formula; space group; system; experimental value; functional; atomic volume [A^3/atom]
Sc1 Zn1; Fd-3m; -; Sc1 Zn1 (Pm-3m): volume 18.80 Å³/atom (diffraction); PET-MAD-S 1.6 (machine-learned potential); 17.9
As2 Ca1 Zn2; P-3m1; at 4 GPa; As2 Ca1 Zn2 (P-3m1) at ambient pressure: volume 21.03 Å³/atom (diffraction); DFT-r2SCAN; 19.7
orthorhombic SiS2; Ibam; +2.4% biaxial strain in the (100) plane; unstrained SiS2 (Ibam): volume 24.65 Å³/atom (diffraction); PBE+D3(BJ); 24.4
Ag2 Sn1; R-3m; -; -; DFT-PBEsol; 19.5
rock-salt TaC; Fm-3m; -; volume 11.04 Å³/atom (diffraction); DFT-r2SCAN; 11.1
ordered Ba0.25Sr0.75O; Pm-3m; -; -; DFT-PBEsol; 18.0
B1 YAs; -; -1.5% biaxial strain in the (001) plane; unstrained YAs (Fm-3m): volume 24.21 Å³/atom (diffraction); PET-OMat-S (machine-learned potential); 24.1
Ru3 Ta1; Pm-3m; -; -; DFT-PBEsol; 14.3